Task: estimate the r2SCAN+rVV10 result for cubic TeZn.
Answer: bulk modulus 52 GPa
Measurements on TeZn (F-43m) find a bulk modulus of 51 GPa (zincblende).

Q: What does vdW-DF2 give for CaAl4O7 [C2/c]?
A: The energy of formation is -3.48 eV/atom.
Experimentally, it has a formation enthalpy of -950.7 kcal/mol (298 K).

Task: estimate the r2SCAN0 result for EuSe₂ [I4/mcm].
Answer: energy of formation -1.63 eV/atom

Q: What does r2SCAN meta-GGA give for AlC₃Ta₄ MAX phase?
A: The isotropic shear modulus is 157 GPa, the isotropic Young's modulus is 391 GPa, the isotropic Poisson's ratio is 0.243, the elastic constant C12 is 143 GPa, the elastic constant C13 is 144 GPa and the elastic constant C33 is 445 GPa.
Experimentally, it has a shear modulus of 132 GPa, a Young's modulus of 324 GPa (β, 413 MAX phase) and a Poisson's ratio of 0.23 (β).

Q: What does OFR2 give for Heusler Ru₂SnTi?
A: The energy of formation is -0.59 eV/atom.

Q: What does HSE06+D3 give for HfNiSn half-Heusler?
A: The computed band gap is 0.50 eV.
Experiment gives HfNiSn (F-43m) a band gap of 0.49 eV (roughly, above 200 K, from the activation of conduction, on a single crystal).

Task: estimate the r2SCAN+rVV10, corrected for spin-orbit coupling result for CeTe₃ [Cmcm].
Answer: energy of formation -1.17 eV/atom

Task: estimate the r2SCAN0 result for rock-salt CoO.
Answer: spin moment of Co 2.64 μB
Experimentally, it has an ordered moment of 3.7 μB (rock salt, for Co).

Q: What does optB88-vdW give for NaSb [P21/c]?
A: The computed band gap is 0.40 eV.
Experiment gives NaSb (P21/c) a band gap of 0.82 eV.

Q: What does vdW-DF-cx give for In [I4/mmm]?
A: The longitudinal speed of sound is 2.73 km/s, the transverse speed of sound is 1.08 km/s and the Debye temperature is 120 K.
Experiment gives it a longitudinal speed of sound of 2.56 km/s (polycrystal, 293 K), a transverse speed of sound of 0.74 km/s (293 K) and a Debye temperature of 108 K (compiled low-temperature limit).

Task: estimate the DFT (PBE) result for CsHoZnTe3 [Cmcm] (remark: 4f levels left out).
Answer: computed band gap 1.39 eV
In experiments on it, the band gap is 2.12 eV (orthorhombic, approximate).

Q: What does r2SCAN meta-GGA give for O₄Os [C2/c]?
A: The energy of formation is -1.02 eV/atom.
In the lab, it shows a formation enthalpy of -93.6 kcal/mol (298 K).

Task: estimate the BLYP result for Na₂O₁₃Ti₆ [C2/m].
Answer: computed band gap 2.89 eV
As measured, it has a band gap of 3.5 eV (powder).

Q: What does rev-vdW-DF2 give for CaB3O3(OH)5·4H2O [P21/c] (remark: it relaxed far from the starting structure)?
A: The elastic constant C33 is 52.5 GPa, the elastic constant C44 is 26.1 GPa and the elastic constant C66 is 15.9 GPa.

Q: What does SCAN give for modified-fluorite O₂Ru?
A: The energy of formation is -1.17 eV/atom.
When O2Ru (P42/mnm) is measured, the formation enthalpy is -305.1 kJ/mol (298 K, Kubaschewski thermochemical tables).

Q: What does RPBE give for CsO₁₂Se₂Ta₃ [P3̄m1]?
A: The energy of formation is -2.01 eV/atom.